DFT results

compound  space group  method  remark  result  lab value
BiNbO4  No. 36  GW (G0W0 from r²SCAN)  -  calculated minimum direct band gap 4.17 eV; Z_VBM 0.74; QP renormalization factor Z_CBM 0.78; calculated energy gap including spin-orbit interaction 3.58 eV; calculated min. direct gap (incl. SOC) 4.16 eV  BiNbO4 (P-1): band gap 3.36 eV (powder, diffuse reflectance); BiNbO4 (Pnna): band gap 3.08 eV (powder, diffuse reflectance)
C24H22N4O6  No. 2  HSE  -  calculated minimum direct band gap 2.73 eV; calculated energy gap including spin-orbit interaction 2.66 eV  -
CaGa4O7  No. 15  HSE  -  calculated minimum direct band gap 4.48 eV; calculated energy gap including spin-orbit interaction 4.48 eV  -
C12H36Cl2MoP4  No. 121  HSE  -  calculated minimum direct band gap 2.53 eV  -
SrMg2V2O8  No. 110  HSE  -  calculated minimum direct band gap 5.29 eV; calculated energy gap including spin-orbit interaction 5.22 eV  -
Na2CuSi4O10  No. 2  HSE  -  calculated minimum direct band gap 4.66 eV  -
Ba3P2S8  No. 164  HSE  -  calculated minimum direct band gap 2.99 eV; calculated energy gap including spin-orbit interaction 2.99 eV  -
Mg2FeNbO6  No. 146  HSE  -  calculated minimum direct band gap 4.11 eV  -
U6O11  No. 8  r²SCAN+U  -  calculated minimum direct band gap 0.36 eV; calculated energy gap including spin-orbit interaction 0.26 eV  -
Sr2CaF7  No. 12  HSE  -  calculated minimum direct band gap 1.60 eV  -
Li3FeHP2O8  No. 2  HSE  -  calculated minimum direct band gap 4.35 eV  -
C24H24FeN6O2S2  P-1  HSE  -  calculated minimum direct band gap 2.22 eV  -
C8H11N3O3S  No. 2  r²SCAN+rVV10  -  calculated minimum direct band gap 3.79 eV  -
Sr3Al3TaSi2O14  No. 150  GW (G0W0 from r²SCAN)  -  calculated minimum direct band gap 7.58 eV; Z_VBM 0.78; QP renormalization factor Z_CBM 0.83; calculated energy gap including spin-orbit interaction 7.48 eV; calculated min. direct gap (incl. SOC) 7.53 eV  -
Li2SnVBr6  No. 146  HSE  -  calculated minimum direct band gap 3.52 eV; calculated energy gap including spin-orbit interaction 3.47 eV  -
Li7MoO6  No. 1  r²SCAN+U  -  calculated minimum direct band gap 1.40 eV  -
Na4TiS4  No. 114  r²SCAN  -  calculated minimum direct band gap 2.60 eV  -
RuSeS  No. 198  HSE  -  calculated minimum direct band gap 1.71 eV; calculated energy gap including spin-orbit interaction 1.41 eV  -
Ba2NdIrO6  Fm-3m  HSE  4f levels left out  calculated minimum direct band gap 1.26 eV  -
Sn3S2I2  C2/m  HSE  -  calculated minimum direct band gap 1.50 eV; calculated energy gap including spin-orbit interaction 1.32 eV; calculated min. direct gap (incl. SOC) 1.43 eV  -
Tl2PbUSe4  P2/m  HSE  -  calculated minimum direct band gap 1.51 eV  -
C10H14B2CdCl4N2O4  No. 2  HSE  -  calculated minimum direct band gap 3.70 eV; calculated energy gap including spin-orbit interaction 3.58 eV  -
TiSi2O6  No. 61  HSE  -  calculated minimum direct band gap 5.23 eV; calculated energy gap including spin-orbit interaction 5.18 eV  -
Tl2TeBr2Cl4  No. 87  HSE  -  calculated minimum direct band gap 3.23 eV; calculated energy gap including spin-orbit interaction 2.78 eV; calculated min. direct gap (incl. SOC) 3.10 eV  -
Na2Mn2O3  No. 96  HSE  -  calculated minimum direct band gap 2.22 eV  -
CsBaCoF6  No. 74  HSE  -  calculated minimum direct band gap 4.03 eV  -
KBH4  No. 166  HSE  -  calculated minimum direct band gap 7.67 eV; calculated energy gap including spin-orbit interaction 7.39 eV  -
CaLu2S4  No. 62  r²SCAN  -  calculated minimum direct band gap 1.86 eV  -
Li3Pu2Br8  No. 2  r²SCAN+rVV10  -  calculated minimum direct band gap 0.14 eV; calculated energy gap including spin-orbit interaction 0.00 eV  -
T′-Eu2CuO4  -  HSE  -  calculated minimum direct band gap 2.89 eV  -
PuNbO6  No. 148  HSE  -  calculated minimum direct band gap 2.42 eV  -
LiPaVO5  C2/c  r²SCAN  -  calculated minimum direct band gap 0.20 eV; calculated energy gap including spin-orbit interaction 0.21 eV  -